DFT results

When Na2TlTaSe4 [I-42m, no. 121] is calculated with MACE-MPA-0 (machine-learned potential), the volume is 28.9 A^3/atom.
When Si [Ia-3] (at 1.5 GPa) is calculated with MS0, the volume is 18.0 A^3/atom. As measured, Si (Ia-3) at ambient pressure has a volume of 18.26 Å³/atom (diffraction).
When ordered Cs0.5K0.5HCl2 [I422, no. 97] is calculated with r²SCAN+SOC, the volume is 27.5 A^3/atom.
When Y2AlAg [Fm-3m, no. 225] is calculated with DFT-PBEsol, the volume is 23.3 A^3/atom.